Calculated properties

At the DFT (r2SCAN) level, Co2GaGe in Fm-3m (lattice parameters set to Co2AlGe values) shows a ΘD (elastic) of 395.4 K.

At the DFT (PBEsol) level, PbRhF6 in R-3m shows a formation energy from the elements of -1.85 eV/atom.

At the DFT (r2SCAN) level, BaSiV2O8 in P-3m1 shows a Hill-averaged shear modulus GH of 49.03 GPa, a Hill Young's modulus EH of 124.0 GPa, a second-order elastic constant C11 of 204.0 GPa, a second-order elastic constant C12 of 95.77 GPa and a second-order elastic constant C13 of 41.36 GPa.

At the hybrid DFT (HSE06) level, Sc5SiTe4 in I4/m (+4.5% biaxial strain parallel to (001)) shows a mean density of states in a window of roughly ±0.2 eV centred on EF of 0.529 states/eV per atom, a strain energy Es of 35.19 meV/atom and a mean in-plane stress (negative in compression) of 4.369 GPa.

At the DFT (PBEsol) level, high-temperature barium metasilicate (-1.2% biaxial strain parallel to (001)) shows a median photon energy of the optical transitions of 10.79 eV, a strain energy Es of 2.146 meV/atom and a mean in-plane stress (negative in compression) of -1.641 GPa.

According to SevenNet-0 (machine-learned potential), LaErCu2Si2 in P-3m1 has a bulk modulus B0 of 89 GPa.

According to DFT (PBEsol), γ-nickel (biaxially strained by +1.5% in the (110) plane, cell otherwise fixed) has an orbital contribution to the magnetic moment of the most magnetic element of 0.048 Bohr magnetons, a strain energy Es of 7.101 meV/atom and a mean in-plane stress (negative in compression) of 7.323 GPa.

According to SevenNet-0 (machine-learned potential), Cu6SiO8 in F-43m has a formation energy from the elements of -0.61 eV/atom.

At the DFT (r2SCAN) level, ZrIrSi in Pnma shows a cell volume per atom of 16.0 Å³ per atom.

According to vdW-DF-C09, indium monoantimonide in R3m (lattice parameters set to BiSb values) has a mean density of states in a window of roughly ±0.2 eV centred on EF of 0.752 states/eV per atom, an average electron speed at the Fermi level of 8.631 10⁵ m/s, a Hill-averaged shear modulus GH of 11.08 GPa, a Hill Young's modulus EH of 28.26 GPa, a Poisson's ratio (Hill) of 0.275 and a longitudinal acoustic velocity (polycrystalline average) of 2.453 km/s. Experimentally, unstrained InSb (F-43m) has a shear modulus of 22.1 GPa (isotropic average of measured elastic constants), a Poisson's ratio of 0.298 (isotropic average of measured elastic constants) and a longitudinal speed of sound of 3.8 km/s. Experimentally, unstrained InSb (zincblende, F-43m) has a Young's modulus of 61.9 GPa (isotropic polycrystal average).

At the SOGGA level, Y2WMoSn2C in Cm (remark: doubtful: it includes the strain energy of another functional's geometry) shows a formation energy from the elements of -0.38 eV/atom.

At the SevenNet-l3i5 (machine-learned potential) level, HgTl2PbBr4 in C2/m (remark: doubtful: it relaxed to a cell whose proportions differ from the given one's by over 8%) shows a bulk modulus B0 of 5 GPa.